compound & space group & case & observed & theory & result \\
\hline
tetragonal hafnium oxide HfO2 & P42/nmc & - & HfO2 (phase not stated): electronic permittivity = 4 (from refractive index squared), refractive index = 1.95 (infrared) & revPBE & lowest optical phonon at the zone centre (negative if imaginary) -38.05 cm⁻¹; mean electronic relative permittivity 5.016; long-wavelength refractive index (mean over directions) 2.240; birefringence (extraordinary less ordinary index) -0.133 \\
chalcopyrite AgAlSe2 & I-42d & at 1.5 GPa & AgAlSe2 (I-42d) at ambient pressure: a = 5.968 Å; AgAlSe2 (chalcopyrite, I-42d) at ambient pressure: density = 5.07 g/cm³ (X-ray) & GGA-PBEsol & lattice constant a 5.872 Å; lattice constant c 10.94 Å; density 5.157 g/cm³; mean distance to the nearest neighbour 2.440 Å; mean distance from the Al site to its 4 nearest neighbours 2.390 Å \\